orthorhombic CaAu (Cmcm, #63) by PBE => volumetric mass density 7.62 g/cc, signed distance to the hull of all other phases (positive above) -38 meV/atom, energy of cohesion 3.29 eV per atom, density of states at the Fermi level 0.66 per eV per atom
orthorhombic Mg₃PN (Pnma, #62), C-for-N substitution (C_N) by the study of a defect (r²SCAN+rVV10, against HSE06's band edges) => defect formation energy E_f (EF at midgap, most favorable chemical potentials) 0.96 eV, photon energy at the emission maximum 1.16 eV, defect capture barrier Eb (classical) 0.67 eV
monoclinic HgWO₄ (C2/c, #15) by r²SCAN => total magnetic moment per atom 0.00 Bohr magnetons per atom
orthorhombic Zr₃Cu₄Si₄ (Immm, #71) by r²SCAN => mean atomic volume 14.9 Å³/atom
perovskite SrSnO₃ (Pnma, #62) by r²SCAN => mean atomic volume 13.2 Å³/atom; vs measured: volume = 13.13 Å³/atom (diffraction)
(101̄1)-oriented hexagonal SrMo₂N₃ surface (P6̄m2, #187) by r²SCAN+rVV10 => γ_surf 1.55 J/m2
(001)-oriented ThCr2Si2-type CeIr₂Si₂ surface by RPBE => N adsorption energy (RPBE) -1.38 eV, O adsorption energy (RPBE) -1.99 eV, nitrogen adsorption energy minus oxygen adsorption energy calculated with the RPBE functional 0.61 eV
HfO2: polar orthorhombic HfO2 with 1 Sr and 2 H added, and 1 Hf and 1 O removed, in charge state +1, structure 45a5d8 by our DFT code (PBEsol) => relative energy (starting structure = 0) -0.08 eV
Cu/Pd(100) system at a growth temperature of 320 K and a deposition flux of 0.001 monolayers/s by VASP (PBE) => intralayer diffusion barrier 0.666 eV, base-10 logarithm of the areal density of islands in cm⁻² 12.66, uncovered fraction of the seed surface after depositing 1 ML 0.709 %, fraction exchanged into the seed 0.1 %
tetragonal LaCuOS (P4/nmm, #129) by r²SCAN => volumetric mass density 6.12 g/cc, signed distance to the hull of all other phases (positive above) -18 meV/atom; vs measured: density = 6.14 g/cm³ (measured density)
ZnTe–CdTe alloy (1% CdTe) doped with As to 10^17.5 cm⁻³ and grown at 950 °C, anion share 0.5 and a hydrogen partial pressure of 10^0 bar by our DFT code (r²SCAN) => log10 of the hole concentration in cm⁻³ 18.45, log₁₀ of the concentration of compensating charges in cm⁻³ 12.02, supersaturation in energy terms -1.04 eV
Cu₂O containing 10^18 Na atoms/cm³, grown at 1100 °C and anion richness 1 (0 = anion-poor, 1 = anion-rich) by HSE06 with PBEsol spin-orbit and vibrational shifts => thermal ionisation energy of the acceptor 0.145 eV
Be-doped (10^19 cm⁻³) GaAs alloyed with 45% AlAs and grown at 900 °C with an anion share of 0.65 by our DFT code (r²SCAN) => log10 of the hole concentration in cm⁻³ 19.00, thermal ionisation energy of the acceptor 0.0371 eV, supersaturation in energy terms -0.721 eV
NV⁻ center with Sn at a back site in 3C-SiC with 1.9% ¹³C and 1.8% ²⁹Si by VASP (PBE) and PyCCE => isotropic ¹³C hyperfine coupling constant A_iso at C1 60.1 MHz, expected number of nuclear memories per defect 0.325, effective transverse relaxation time T2* 2.59 µs, T2 1.72 ms
tetragonal LaBi(PO₄)₂ (I4̄m2, #119) by r²SCAN => calculated band gap 5.14 eV
trigonal BP (P3m1, #156) by HSE06 => calculated band gap 2.03 eV; vs measured: BP (zinc blende, F-43m): band gap = 2.0 eV
calcite-type GaBO3 (R-3c) by an optimally tuned hybrid (PBE-based) => tuned amount of Fock exchange in the short range 30.2 %, spatial spread of the Wannier orbital on which the hybrid functional is tuned 0.88 Å²
(112̄0)-oriented hexagonal Ac₃Mg₃Ni₂Zn surface (P6̄2m, #189), without spin polarization by r²SCAN => γ_surf 0.84 J/m2
cubic CaLuAg₂ (Fm3̄m, #225) by r²SCAN => total magnetic moment per atom 0.00 Bohr magnetons per atom
(112)-oriented tetragonal CaPtSi surface (I4₁md, #109) by r²SCAN => γ_surf 1.09 J/m2
orthorhombic ThGa (Pnma, #62) by PBE => formation energy per atom -0.52 eV per atom
delta-Ni₃Sb, interstitial H (Hᵢ) by r²SCAN => binding energy Eb of one inserted H atom -0.36 eV, relaxation volume Ω_rel of an interstitial hydrogen atom 3.4 Å3, change in total magnetic moment of the cell on adding one H atom 0.00 μB
cubic NaCaSb (F4̄3m, #216) by r²SCAN+rVV10 => mean atomic volume 32.9 Å³/atom
normal spinel MgIn₂O₄, ion: Mg, by: vacancy by the learned potential PET-MAD (on structures that it relaxed and DFT didn't) => activation energy for Mg vacancy hopping (machine-learned force field) 0.51 eV, ML-potential V_Mg diffusion barrier E_mig for transport in all three directions 0.51 eV